DFT results

crystal & symmetry & system & functional & remark & result & observed \\
\hline
Hf2CO (10-10) & R-3m, rhombohedral & thickness t = 4.7 Å & r2SCAN meta-GGA & - & N(E) within ~0.2 eV of EF 0.376 states/eV per atom & - \\
CdI2-type MgBr2 & P-3m1 & Te substituting for Br, under -0.5% of biaxial strain in the (0001) plane, 1 in 18 & PBE+D3(BJ) & - & total spin moment per cell 0.998 μ_B; maximum spin magnetic moment on a single atom 0.381 μ_B & - \\
Sn3SiGe2 & Imm2, orthorhombic & - & r2SCAN meta-GGA & - & N(E) within ~0.4 eV of EF 0.082 states/eV per atom & - \\
TaMoS3Te & P3m1, trigonal & neutral tellurium vacancy, periodic cell with 24 atoms & r2SCAN+rVV10 & doubtful & N(E) within ~0.4 eV of EF 0.429 states/eV per atom & - \\
ZrVC2 & R-3m & (11-20) surface, 6.2 Å film & r2SCAN meta-GGA & - & surface energy σ 2.80 J/m2 & - \\
TiS & - & (11-20) film, about 8 Å thick, with O for the outermost S & GGA-PBE & doubtful & N(E) within ~0.2 eV of EF 0.479 states/eV per atom & - \\
B2 CoAl & Pm-3m & (110) surface, 10.0 Å film & MEAM (force field) & - & surface energy σ 1.77 J/m2 & - \\
CdZnS2 & P3m1, trigonal & neutral cadmium vacancy, periodic cell with 36 atoms & GGA-PBE & - & avg. 1NN radial relaxation around the defect (+ outward, − inward) -0.148 angstrom; maximum host-atom displacement Δr_max 0.214 angstrom & - \\
Mo4SSe7 & P3m1, trigonal & phosphorus substitutional on selenium (site 3 of 7), 1-in-21 replacement & MACE-MPA-0+D3(BJ) (machine-learned potential) & - & substitution energy E_sub 1.15 eV & - \\
WMoSe4 & P-6m2, hexagonal & tantalum substitutional on tungsten, 1-in-4 replacement & r2SCAN+D3(BJ) & doubtful: the moment doesn't fit the electron count, so bands are partly filled on this k-mesh & total spin moment per cell 0.625 μ_B; maximum spin magnetic moment on a single atom 0.106 μ_B & - \\
orthorhombic OsB2 & Pmmn & - & GGA-PBE & - & N(E) within ~0.4 eV of EF 0.220 states/eV per atom & - \\
PbHfO3 & Pbam & - & GGA-PBE & doubtful: it includes the strain energy of another functional's geometry & E_form -2.59 eV/atom & - \\
In4As3P & P-43m, cubic & - & GFN1-xTB (tight binding) & - & volume 27.7 Å³ per atom & - \\
MgCd2SeTe2 (11-20) & P3m1, trigonal & thickness t = 6.8 Å & GLLB-SC & - & calculated direct band gap 3.170 eV & - \\
LiMg2Sn & Cm & (010) surface, 6.7 Å film & GGA-PBE & - & work function Φ 3.99 eV & - \\
Ba2AgSb & Fm-3m & Pb substituting for Sb, 1 in 8 & GGA-PBE & doubtful: it includes the strain energy of another functional's geometry & substitution energy E_sub 1.06 eV & - \\
Mn2AsPS6 & - & ultrathin sheet & BLYP & - & maximum spin magnetic moment on a single atom 1.931 μ_B & - \\
InGa3SbP3 & R3m, rhombohedral & - & PBEsol+D3(BJ)-ATM & - & bulk modulus B0 74 GPa & - \\
Sr2RuNbO6 (1 0 0) & I4/m, tetragonal & thickness t = 8.4 Å & MACE-MPA-0 (machine-learned potential) & - & surface energy σ 1.06 J/m2 & - \\
Ag2PdSn (1 0 0) & Pmmn, orthorhombic & thickness t = 9.2 Å & DFT-LDA & - & surface energy σ 1.06 J/m2 & - \\
Ge-I & - & neutral hydrogen interstitial, 32-atom supercell, referenced to the pure elements & RPBE & doubtful: it includes the strain energy of another functional's geometry & formation energy E_f 1.60 eV & - \\
In4Se3S & P3m1 & Bi substituting for Se (site 1 of 3), 1 in 12 & PBE+D3(BJ) & - & unit-cell parameter a 4.004 angstrom; lattice parameter c 16.64 angstrom; doped-site bond distance d_avg, averaged over the 3 nearest neighbours 2.919 angstrom; change in average atomic volume 1.261 % & - \\
MgS & P63mc, hexagonal & neutral magnesium vacancy (site 2 of 4), 48-atom simulation cell, Mg-rich chemical potentials & GGA-PBE & doubtful: it includes the strain energy of another functional's geometry & formation energy E_f 5.96 eV & - \\
RuCuAl4 (1 0 0) & I422, tetragonal & thickness t = 12.0 Å & GGA-PBEsol & - & N(E) within ~0.2 eV of EF 0.514 states/eV per atom & - \\
zincblende ZnS (1 1 0) & F-43m, cubic & thickness t = 5.7 Å & r2SCAN meta-GGA & - & calculated direct band gap 2.971 eV & bulk ZnS (zinc blende, F-43m): band gap = 3.68 eV (direct, bulk) \\
Sb4AsTe4Br & Cm & - & PBE+D3(BJ) & - & E_form -0.13 eV/atom & - \\
Ge3Si2C & P3m1, trigonal & - & GFN1-xTB (tight binding) & - & N(E) within ~0.4 eV of EF 0.095 states/eV per atom & - \\
chalcopyrite-type ZnSiP2 & - & neutral zinc vacancy, periodic cell with 32 atoms & r2SCAN meta-GGA & doubtful: the moment doesn't fit the electron count, so bands are partly filled on this k-mesh & total spin moment per cell 1.185 μ_B; maximum spin magnetic moment on a single atom 0.130 μ_B & - \\
InGa4Sb5 & Cm, monoclinic & neutral antimony vacancy (site 1 of 5), periodic cell with 30 atoms & GGA-PBEsol & - & avg. 1NN radial relaxation around the defect (+ outward, − inward) -0.498 angstrom; maximum host-atom displacement Δr_max 0.895 angstrom & - \\
Pt2GeSi & Pmc21 & - & LAK & - & N(E) within ~0.4 eV of EF 0.220 states/eV per atom & - \\
orthorhombic AgF2 & - & ultrathin sheet, 1L & PBEsol+D3(BJ) & - & calculated VBM–CBM gap 0.00 eV & bulk AgF2 (alpha-AgF2, Pbca): band gap = 2.2 eV (ceramic, spectroscopic ellipsometry) \\
Ga2Al3NP4 & Cm & (010) surface, 5.6 Å film & HSE06@PBE & - & calculated VBM–CBM gap 1.48 eV & - \\